Computed values

compound & space group & case & functional & remark & result & experimental value \\
\hline
La3 N2 S1 & P-3m1 & - & MACE-MPA-0 (machine-learned potential) & - & volume 20.8 Å^3/atom & - \\
ordered Al1.25Ga0.75O3 & P1 & - & r²SCAN & - & mean nearest-neighbour (NN) distance of aluminum for a coordination number of 6 1.927 Å & - \\
Z-phase NbCrN & - & - & SevenNet-0 (machine-learned potential) & - & volume 11.4 Å^3/atom & volume = 11.36 Å³/atom (diffraction) \\
Ca3 In2 Sn1 & Cmmm & - & BEEF-vdW & - & volume 29.6 Å^3/atom & - \\
Ga1 N5 Y4 & Imm2 & - & HSE06+BSE & - & refractive index at 589 nm including excitonic effects 2.649 & - \\
β-copper aluminum oxide & - & - & PBEsol+D3(BJ) & - & E_f -1.96 eV atom⁻¹ & - \\
wurtzite cadmium selenide & P6_3mc & ε_biax = -1% in the (10-10) plane & HSE06 & - & computed smallest valence-to-conduction band gap at the same k-point 1.539 eV; ΔE vs. the undeformed cell 1.328 meV atom⁻¹; avg. in-plane stress (+ = tension) -0.720 GPa & unstrained CdSe (P63mc): band gap = 1.7 eV (300 K) \\
ordered Cs0.5K2.5Bi & P3m1 & - & PBEsol & - & lowest zone-centre optic mode frequency (negative when imaginary) 25.74 cm-1 & - \\
1T-PtS2 & P-3m1 & - & rev-vdW-DF2 & - & computed energy band gap 0.36 eV & band gap = 0.95 eV (layer-type structure) \\
ordered Zr2Sn0.5Ge0.5 & Imma & - & PET-OMat-S (machine-learned potential) & without LO-TO splitting & ω_max(Γ) 248 cm-1 & - \\
calcium nitride hydride & P-3m1 & - & rVV10 & - & E_f -0.85 eV atom⁻¹ & - \\
Al2 Ge1 Mg1 N4 & I-42m & - & r²SCAN & - & electron effective mass 0.34 m_e & - \\
Mg3CdHgSeTe4 & Cm & - & r²SCAN & - & volume 33.0 Å^3/atom & - \\
ordered Cd0.75Zn0.25S0.75Te0.25 & Pm & ε_biax = +1% in the (010) plane & PBEsol & without LO-TO splitting & ω_max(Γ) 296 cm-1 & - \\
ZnAgCu & P3m1 & - & PBEsol & without LO-TO splitting & ω_max(Γ) 214 cm-1 & - \\
CrMn2Ni & Fm-3m & +3.6% biaxial strain in the (001) plane, other dimensions held & PBEsol & doubtful & mean NN distance 2.504 Å; shortest Mn–neighbor distance in the first coordination shell 2.504 Å; longest Mn bond length in the first coordination shell 2.504 Å & - \\
Al2AsSb & R3m & - & PBEsol & - & E_f -0.23 eV atom⁻¹ & - \\
AgZnAlS3 & Cm & - & HSE06 & - & computed energy band gap 2.46 eV & - \\
In2GaAl2P3Sb2 & Cm & - & r²SCAN+D3(BJ) & - & harmonic average of the effective mass of holes over crystal directions 0.285 m_e; mixing energy relative to Ga3Al2P3Sb2 and In3Al2P3Sb2 in the Imm2 structure -2.203 meV atom⁻¹ & - \\
Ag1 Al2 Au1 & P4/mmm & - & HSE06 & - & computed energy band gap 0.00 eV & - \\
C1 Hf1 N3 Nb3 & P4mm & - & MACE-MPA-0 (machine-learned potential) & - & E_f -1.09 eV atom⁻¹ & - \\
In4 Pt1 & Pm-3m & lattice fixed to that of CoIn4 & LDA & - & DOS within ~0.2 eV of EF 0.452 states/eV per atom & - \\
Cd4 S1 Se3 Te2 Zn2 & C2 & - & LDA & - & volume 26.7 Å^3/atom & - \\
Ag1 Sc1 Zr2 & P4mm & - & PBEsol & - & lowest zone-centre optic mode frequency (negative when imaginary) 97.33 cm-1; ρab (phonon-limited, 300 K) 52.68 μΩ-cm; ρc (phonon-limited, 300 K) 66.60 μΩ-cm; electron-phonon coupling parameter 0.676; mean free path le of conduction electrons at room temperature 2.770 nm & - \\
Lu1 Nb1 Si1 & P4/nmm & - & HISS & - & lowest zone-centre optic mode frequency (negative when imaginary) 95.26 cm-1 & - \\
zirconium germanate & Cmmm & - & PBEsol & - & lowest zone-centre optic mode frequency (negative when imaginary) 123.7 cm-1; ⟨ε∞⟩ 4.962; n_avg (long-wavelength limit, mean over directions) 2.228 & - \\
ordered Mo3Sn0.5Ge0.5 & Pm-3 & - & HSE06 & - & computed energy band gap 0.00 eV & - \\
CdBe7S5Se3 & P3m1 & +0.5% biaxial strain in the (0001) plane & PBEsol & - & volume 16.4 Å^3/atom & - \\
zincblende cadmium sulfide & F-43m & uniaxial [001] strain of -1% & LDA & - & computed energy band gap 0.78 eV & unstrained CdS (sphalerite, F-43m): band gap = 2.42 eV (298 K) \\
ordered Al0.25In0.75Sb & P-43m & - & LAK & - & E_f -0.31 eV atom⁻¹ & - \\
MnB2 & Cmmm & - & r²SCAN & not the ground state & computed energy band gap 0.00 eV & MnB2 (P6/mmm): band gap = 0 eV (a metal, no gap) \\
HfSi2C3 & P3m1 & - & MACE-MPA-0 (machine-learned potential) & without LO-TO splitting & ω_max(Γ) 806 cm-1 & - \\